* Pt5Rh3 (I4/mmm, tetragonal), neutral O(i), 32-atom supercell, Pt-rich conditions: MACE-MPA-0 (machine-learned potential) energy of formation 1.4 eV
* In3Al2GaP3As3 (Cm, monoclinic), (010)-oriented surface, 18.4 Å slab: DFT-LDA calculated minimum vertical band gap 1.105 eV
* Bi2OS2 (P4/nmm): MACE-MPA-0+D3(BJ) (machine-learned potential) cell volume per atom 22 Å³ per atom
* Al2Cu (Pmmm, orthorhombic), (110)-oriented surface, 6.5 Å slab: AM05 vacuum work function 4.1 eV
* Ti7CrCN3 (C2): DFT (PBEsol) density 5.030 g/cm^3, ⟨d_NN⟩ 2.000 Å, a-axis lattice constant 5.789 Å, unit cell dimension b 8.680 Å, c-axis length 5.799 Å, conventional unit-cell parameter β 91.95 degrees
* CSi3 (Pm, monoclinic), Al(Si) (site 9 of 9), 1 out of 18: GFN1-xTB (tight binding) DOS near E_F (about ±0.4 eV) 0.133 states/eV per atom
* willemite-II trisilicon tetranitride, neutral Va(Si), 28 atoms/cell: MS2 total magnetic moment per cell 4 Bohr magnetons, maximum atom-resolved spin moment 0.491 Bohr magnetons
* PtPd5Si3 (Amm2): PW91 DOS near E_F (about ±0.2 eV) 0.206 states/eV per atom
* HfNb5N6 (P-6m2, hexagonal), C(N) (site 2 of 3), doped with 16.7% carbon: WC DOS near E_F (about ±0.4 eV) 0.278 states/eV per atom
* diniobium pentoxide (Pmmn, orthorhombic): DFT (PBEsol) cell volume per atom 14 Å³ per atom; vs lab value: Nb2O5 (C2/c): volume 11.91 Å³/atom (diffraction)
* SnSi2Ge3 (Imm2, orthorhombic), (010)-oriented surface, H-capped slab of thickness 12.1 Å: DFT (PBEsol) IP 4.2 eV
* Sc3Al2N5 (Immm): DFT (PBE) cell volume per atom 10 Å³ per atom